Calculated properties

## ZnFe<sub>5</sub>O<sub>8</sub> in F-43m, #216
PBE results
mean atomic volume: 10.8 Å^3/atom

## intermetallic VMoCrNi9 in #160
PBE results
mean atomic volume: 11.4 Å^3/atom

## wurtzite InAs in P63mc, at 3 GPa
MACE-MPA-0 (machine-learned potential) results
mean atomic volume: 28.3 Å^3/atom
measured: InAs (F-43m) at ambient pressure: volume = 27.79 Å³/atom (diffraction)

## NiPtGe in P3m1, #156
PET-OMat-S (machine-learned potential) results
mean atomic volume: 14.6 Å^3/atom